Simulation summary

Fe2TiSi (Cmcm, orthorhombic) by r2SCAN => volume per atom 11 A^3/atom
ErZrSbO5 (P21/c, monoclinic) by r2SCAN+rVV10 => volume per atom 13 A^3/atom
YCoGaTe5 (P4/nmm) by r2SCAN+rVV10 => volume per atom 25 A^3/atom
CuMnCrO4 (Imma, orthorhombic) by r2SCAN+rVV10 => volume per atom 10 A^3/atom
MgPt7 (Fm-3m, cubic) by r2SCAN => volume per atom 15 A^3/atom
Li2HfTeO6 (R3) by r2SCAN+rVV10 => volume per atom 11 A^3/atom
GdBi3O6 (Ia-3, cubic) by r2SCAN+rVV10 => volume per atom 17 A^3/atom
NiMnTi2O6 (R3, rhombohedral) by r2SCAN+U => volume per atom 11 A^3/atom
InNbO3 (Pca21, orthorhombic) by r2SCAN => volume per atom 15 A^3/atom
Cs4MgTl4Sn8 (C2/m, monoclinic), nonmagnetic calculation by r2SCAN => volume per atom 40 A^3/atom
ScGa3O3 (P-31m, trigonal) by r2SCAN => volume per atom 16 A^3/atom
MgBe2N2 (P-3m1, trigonal) by r2SCAN => volume per atom 8 A^3/atom; vs observed: volume 7.70 Å³/atom (diffraction)
NiV2O5 (P-1, triclinic) by r2SCAN+U => volume per atom 11 A^3/atom
SrZnGa2S5 (P1) by r2SCAN => volume per atom 23 A^3/atom
AuCrSnTe5 (Cmmm, orthorhombic) by r2SCAN+rVV10 => volume per atom 27 A^3/atom
TiGeNOF9 (P213, cubic) by r2SCAN => volume per atom 14 A^3/atom
Ta2ON2 (Cmc21, orthorhombic) by r2SCAN+rVV10 => volume per atom 11 A^3/atom
Mg3SbP (R-3, rhombohedral) by r2SCAN+rVV10 => volume per atom 24 A^3/atom
MgFe2Si4O12 (P-1, triclinic) by r2SCAN+U+rVV10 => volume per atom 12 A^3/atom
Sc2O3 (Pc, monoclinic), nonmagnetic calculation by r2SCAN => volume per atom 12 A^3/atom; vs observed: Sc2O3 (Ia-3): volume 11.96 Å³/atom (diffraction)
IrTeF7 (C2/m) by r2SCAN+rVV10 => volume per atom 16 A^3/atom
Zr2Mn5Sn3 (I4/mmm, tetragonal) by r2SCAN => volume per atom 19 A^3/atom
Ga2SnO3 (P21/m, monoclinic) by r2SCAN+rVV10 => volume per atom 15 A^3/atom
Co3NiSn2 (P-3, trigonal) by r2SCAN => volume per atom 15 A^3/atom